DFT results

compound  symmetry  case  method  remark  result  experimental value
Ba₂RuTaO₆  P4/mmm  -  PET-OMat-S (machine-learned potential)  -  bulk modulus 158 GPa  -
ReNiSb  F4̄3m  -  PBEsol  without LO-TO splitting  top optical phonon 212 cm⁻¹  -
InAgCu₂  P3̄m1  -  WC  -  volume 15.7 Å³ per atom  -
GaAl₂AsSb₂  Pm  -  PBE  -  volume 27.9 Å³ per atom  -
GeSi₅N₈  F4̄3m  -  PBEsol  -  static permittivity 12.5  -
indium niobate  Cmmm  under biaxial strain of +2.4% in the (010) plane  HSE06@PBE  -  calculated smallest direct gap 3.900 eV  -
LiAgIn₂Se₄  I4̄  -  MACE-MPA-0+D3(BJ) (machine-learned potential)  -  volume 26.5 Å³ per atom  -
Y₂FeAlO₆  Fm3̄m  -  PBE  -  density of states within about 0.2 eV of the Fermi level 0.398 states/eV per atom; spin polarisation near the Fermi level -100 %; largest spin moment on one atom 0.873 μB  -
TiW₄  Fmmm  under biaxial strain of -1.6% in the (001) plane  PBE  -  density of states within about 0.2 eV of the Fermi level 0.674 states/eV per atom; energy relative to the unstrained cell 12.93 meV/atom; mean in-plane stress, positive in tension -8.277 GPa  -
KBS2  Cm  at 5 GPa  PBEsol  -  lattice constant a 9.573 Å; lattice constant b 3.106 Å; lattice constant c 5.570 Å; density 2.508 g/cm³; mean distance to the nearest neighbour 2.064 Å; mean distance from the S site to its first shell of neighbours 1.827 Å  -
Hg₃Zn₅S₈  P3m1  -  PBE  -  mean electron mass 0.09 electron masses  -
HfSnSe2S2  -  sheet, +0.8% uniaxial strain in its plane, at right angles to a shortest lattice vector  PBE  -  energy relative to the unstrained cell 0.336 meV/atom; uniaxial stress, positive in tension 0.361 N/m  -
Pd2Au  Cmcm  at 4 GPa  PBEsol  -  density of states within about 0.2 eV of the Fermi level 1.228 states/eV per atom  -
Cd₂Zn₂S₃Se  R3m  +3% strain along the [0001] axis, no transverse cell relaxation  r2SCANh  -  calculated smallest direct gap 1.341 eV  -
TiWO₅  Pmn2₁  (001) biaxial strain, ε_∥ = +2.4%, ε_⊥ = 0  r2SCAN  -  energy relative to the unstrained cell 14.45 meV/atom; mean in-plane stress, positive in tension 7.123 GPa  -
LiNbO3-type InFeO3  R3c  -  HSE06  not the ground state  net moment 1.00 μB per atom  -
Zn₂TiMnO₆  P4/mmm  -  SevenNet-l3i5 (machine-learned potential)  without LO-TO splitting  top optical phonon 722 cm⁻¹  -
HfWO5  Pm  +2% biaxial strain in the (001) plane  PW91  -  calculated band gap 0.45 eV  -
InAl5P6  Pmm2  -  GFN1-xTB (tight binding)  -  bulk modulus 70 GPa  -
CaF2-type nickel disilicide  -  [001] axis strained uniaxially by -4.5%  PET-OMAD-S (machine-learned potential)  -  lowest optical phonon at the zone centre (negative if imaginary) 299.4 cm⁻¹  -
Sb2Te3  R-3m  -2% biaxial strain in the (0001) plane  PBE  -  calculated band gap 0.00 eV  unstrained Sb2Te3 (layered quintuple-layer structure, R-3m): band gap 0.2 eV (scanning tunneling spectroscopy)
RhCo  R-3m  -  vdW-DF2  -  density of states within about 0.2 eV of the Fermi level 1.482 states/eV per atom; mean Fermi velocity 3.569 10⁵ m/s; spin polarisation near the Fermi level -32.68 %; largest spin moment on one atom 1.806 μB  -
cadmium chloride  -  2D form  HSE06  -  calculated smallest direct gap 5.537 eV  -
In₅As₃Sb₂  I4̄m2  under biaxial strain of -1.6% in the (001) plane  PBEsol  -  energy relative to the unstrained cell 3.386 meV/atom; mean in-plane stress, positive in tension -1.115 GPa  -
Ta5NbN6  R3  -  WC  -  density of states within about 0.4 eV of the Fermi level 0.260 states/eV per atom  -
KMnTiF₇  Cmcm  -  PBE+U  -  volume 14.2 Å³ per atom  -
boron antimonide  -  2D form  HSE06@PBE  -  calculated band gap 0.55 eV  -
TaRuO₄  Cmmm  cell parameters taken from TaNbO₄  PBE  -  density of states within about 0.2 eV of the Fermi level 0.587 states/eV per atom  -
KYTi₂O₆  P4/mmm  -  AM05  -  hole mass (harmonic mean over directions) 1.411 m_e  -
W₂AlN₃  P6̄m2  -  SevenNet-0 (machine-learned potential)  -  volume 9.9 Å³ per atom  -
RuCoNi  P21/m  +1.5% biaxial strain in the (100) plane  PBEsol  -  lattice constant a 4.303 Å; lattice constant b 2.594 Å; lattice constant c 6.265 Å; density 10.39 g/cm³; mean distance to the nearest neighbour 2.487 Å; shortest distance from Co to its first shell of neighbours 2.487 Å  -
ZrSeTe  -  2D form  PBEsol  -  mean distance to the nearest neighbour 2.735 Å; height between the outermost atoms 3.390 Å; lattice constant a 3.797 Å; mean distance from the Zr site to its 6 nearest neighbours 2.776 Å  -